Computed values

## PtCs₂H₃F₃ in Fmm2, No. 42
PBEsol results
transverse speed of sound in a polycrystal: 1.190 km/s
elastic Debye temperature: 149.0 K

## Ge₃C in P3m1, No. 156
vdW-DF-C09 results
transverse speed of sound in a polycrystal: 2.973 km/s
elastic Debye temperature: 378.4 K

## Al₃P₂As in P3m1, No. 156
PBE results
transverse speed of sound in a polycrystal: 4.007 km/s
elastic Debye temperature: 475.2 K

## In₂CdSe₂Te₂ in Aem2, No. 39
MACE-MPA-0 (machine-learned potential) results
transverse speed of sound in a polycrystal: 1.558 km/s
elastic Debye temperature: 159.5 K

## NBT (NaBiTi₂O₆) in P4mm, No. 99
PBEsol results
transverse speed of sound in a polycrystal: 2.421 km/s
elastic Debye temperature: 350.4 K

## dhcp aluminium
r2SCAN+D3(BJ) results
transverse speed of sound in a polycrystal: 3.867 km/s
elastic Debye temperature: 514.7 K
expt.: Al (Fm-3m): transverse speed of sound 3 km/s, Debye temperature 428 K (compiled low-temperature limit)

## PbGe2SiO8 in Cmmm
PBEsol results
transverse speed of sound in a polycrystal: 3.925 km/s
elastic Debye temperature: 603.1 K

## Al₅P₃As₂ in I-4m2, No. 119
PBE results
transverse speed of sound in a polycrystal: 3.924 km/s
elastic Debye temperature: 464.0 K

## hcp strontium in P6₃/mmc, No. 194
AM05 results
transverse speed of sound in a polycrystal: 1.579 km/s
elastic Debye temperature: 138.4 K
expt.: Sr (Fm-3m): transverse speed of sound 1520 m/s, Debye temperature 148 K (calorimetric, low temperature)

## aluminium nitride (AlN)
PBEsol results
transverse speed of sound in a polycrystal: 6.078 km/s
elastic Debye temperature: 918.9 K
expt.: transverse speed of sound 6360 m/s, Debye temperature 1150 K (wurtzite)

## B2AlP2Sb in P3m1
PBE results
transverse speed of sound in a polycrystal: 4.311 km/s
elastic Debye temperature: 551.9 K

## Nb3HfO8 in Imm2
MACE-MPA-0 (machine-learned potential) results
transverse speed of sound in a polycrystal: 3.438 km/s
elastic Debye temperature: 495.9 K

## Sc in P6/mmm
r²SCAN results
transverse speed of sound in a polycrystal: 3.230 km/s
elastic Debye temperature: 367.3 K
expt.: Sc (P63/mmc): transverse speed of sound 3.07 km/s (polycrystal, transducer transit time), Debye temperature 360 K (calorimetric, low-temperature limit)

## Ga4PAs3 in Pmm2
r²SCAN results
transverse speed of sound in a polycrystal: 3.180 km/s
elastic Debye temperature: 373.6 K

## Sn₂ZnCdSb₄ in Ama2, No. 40
MACE-MPA-0 (machine-learned potential) results
transverse speed of sound in a polycrystal: 1.366 km/s
elastic Debye temperature: 141.5 K

## zinc-blende magnesium selenide
vdW-DF-cx results
transverse speed of sound in a polycrystal: 2.202 km/s
elastic Debye temperature: 245.4 K

## TaSbO₅ in Pm, No. 6
PBE results
transverse speed of sound in a polycrystal: 3.171 km/s
elastic Debye temperature: 438.4 K

## NbTaHf₂C₄ in Imma, No. 74, Imma order with 62% unlike pairs
PET-MAD-S 1.6 (machine-learned potential) results
transverse speed of sound in a polycrystal: 3.725 km/s
elastic Debye temperature: 540.5 K

## elemental silicon (Si) in Ia-3, No. 206
r²SCAN results
transverse speed of sound in a polycrystal: 5.485 km/s
elastic Debye temperature: 680.8 K
expt.: Debye temperature 517 K (polycrystal, calorimetric, low-temperature heat capacity); Si (Fd-3m): transverse speed of sound 5.33 km/s

## Sn₂CGe in P3m1, No. 156
LDA results
transverse speed of sound in a polycrystal: 2.557 km/s
elastic Debye temperature: 308.5 K

## AlGa₂PAs₂ in P3m1, No. 156
PBEsol results
transverse speed of sound in a polycrystal: 3.185 km/s
elastic Debye temperature: 376.6 K

## HgCu₂SiTe₄ in Ama2, No. 40
LDA results
transverse speed of sound in a polycrystal: 1.875 km/s
elastic Debye temperature: 208.3 K

## Cs2AuCuO2 in C2/m
PBE+U+D4 results
transverse speed of sound in a polycrystal: 1.050 km/s
elastic Debye temperature: 115.3 K

## ZnCd₃Se₄ in Cm, No. 8
LDA results
transverse speed of sound in a polycrystal: 1.734 km/s
elastic Debye temperature: 196.4 K